Computed values

1. Mg2AgAlTe4 (space group I-42m): PBEsol G$_{Hill}$ 13.74 GPa, VRH-averaged elastic modulus E 37.21 GPa, C11 54.12 GPa, C12 36.85 GPa, C13 36.53 GPa
2. Ba$_2$Cu$_2$Cd$_2$Te$_5$ (space group P1), at 1 GPa: r2SCAN CBM effective mass 0.37 m_0
3. CaMgSn2P4 (space group I-4): PBEsol m$_h$* (harmonic average over directions) 0.359 m_0
4. Cu$_8$Al (space group I4/mmm): LDA calculated band gap 0.00 eV
5. EuRhGe$_3$ (space group I4mm): rSCAN net magnetic moment μ 1.36 μ_B/atom
6. Pd$_2$Cd (space group C2/m): PET-OMat-S (machine-learned potential) heat of formation -0.32 eV atom⁻¹
7. Tl2SeCl4Br2 (space group I4/mmm), -1.5% biaxial strain in the (001) plane: LDA (remark: doubtful) m$_h$* (harmonic average over directions) 1.218 m_0
8. In2CuO4 (space group I4/mmm): PBEsol mass density 7.389 g/cm^3, average distance from each atom to its closest neighbor 2.060 Å, cell length a 3.793 Å, unit-cell parameter c 11.16 Å, ⟨d⟩ from the In site to its 8 NNs 2.368 Å [experiment: a = 3.957, c = 12.08 Å (diffraction)]
9. Al$_2$Ti$_2$O$_7$ (space group C2/c), at 12 GPa: r2SCAN cell volume per atom 10.3 Å³/atom
10. CrTe2 (space group C2/m), spins 120° spiral: HSE06 net magnetic moment μ 0.00 μ_B/atom [experiment: CrTe2 (P-3m1): saturation moment per atom 0.5667 μB]
11. IrSbP (space group P2$_1$/c), (001) biaxial strain, ε = +1.6%: mBJ CBM effective mass 0.44 m_0
12. VMoS$_2$Se$_2$ (space group R3m), (0001) biaxial strain, ε = -2.4%: BEEF-vdW DOS near E$_F$ (about ±0.2 eV) 0.215 states/eV per atom, spin polarization near the Fermi level -38.30 %, maximum spin magnetic moment on a single atom 0.778 μB
13. MnAg$_2$Ga (space group P4/mmm): PBEsol DOS near E$_F$ (about ±0.4 eV) 0.427 states/eV per atom, maximum spin magnetic moment on a single atom 3.477 μB
14. HgMg$_7$S$_6$Se$_2$ (space group P3m1): PBEsol calculated lowest direct bandgap 1.399 eV
15. Cs6OSe2 (space group P-3m1): PBEsol heat of formation -1.08 eV atom⁻¹
16. Co$_4$Fe$_5$Ni (space group P2/m): EAM (force field) (remark: doubtful) G$_{Hill}$ 62.66 GPa, VRH-averaged elastic modulus E 168.0 GPa, Poisson's ratio (Hill) 0.340, v$_L$ (polycrystal) 5.567 km s⁻¹, S-wave velocity of the polycrystalline material 2.739 km s⁻¹, θ$_D$ from the mean sound velocity 406.8 K
17. Ba$_3$ZnSe$_4$ (space group R-3c), under uniaxial strain of +1.6% in the [0001] direction: PBEsol median of the optical transition energies 5.188 eV, strain energy E$_s$ 1.331 meV/atom, axial stress under uniaxial loading (tensile positive) 0.900 GPa
18. Li$_2$LaYS$_4$ (space group I-4m2): r2SCAN-L cell volume per atom 22.0 Å³/atom
19. tantalum monosulfide (space group P6$_3$/mmc): HSEsol cell volume per atom 14.8 Å³/atom
20. niobium ditelluride (space group P-6m2), under uniaxial strain of -1% in the [1-100] direction: HSE06+D3(BJ) cell volume per atom 23.8 Å³/atom [experiment: unstrained NbTe2 (C2/m): volume 26.20 Å³/atom (diffraction)]
21. Ti$_3$MoAl$_2$ (space group Cmmm): PET-MAD-S 1.6 (machine-learned potential) compression modulus 126 GPa
22. YScSe (space group P4/nmm), on the lattice of YScTe: SCAN DOS near E$_F$ (about ±0.2 eV) 0.956 states/eV per atom
23. CeTeF (space group P6$_3$/mmc): PBEsol net magnetic moment μ 0.33 μ_B/atom
24. K2AlGaSe4 (space group P1): r2SCAN heat of formation -1.21 eV atom⁻¹
25. Sc$_2$Rh$_4$ZnAl (space group P4/mmm): rev-vdW-DF2 DOS near E$_F$ (about ±0.2 eV) 0.329 states/eV per atom
26. CaHgZnSi$_2$ (space group I-4m2): r2SCAN calculated band gap 0.00 eV
27. Pt$_5$Zn$_3$ (space group Cmmm): MS0 cell volume per atom 14.1 Å³/atom
28. copper aluminum diselenide (space group R3m): MACE-MPA-0 (machine-learned potential) heat of formation -0.56 eV atom⁻¹
29. CoAsO$_4$ (space group Pnc2): r2SCAN+rVV10 calculated lowest direct bandgap 1.245 eV
30. SRO (space group Pnma), [100]–[010] shear strain: +2.25%: PBEsol DOS near E$_F$ (about ±0.4 eV) 0.833 states/eV per atom, strain energy E$_s$ 1.207 meV/atom, τ 1.459 GPa
31. Ni$_2$FeGaN (space group P4/mmm): HSE06 lowest Γ-point phonon frequency excluding acoustic modes (imaginary reported as negative) 20.11 1/cm
32. Pb$_4$SiC$_3$ (space group P-6m2): HSE06 calculated band gap 0.00 eV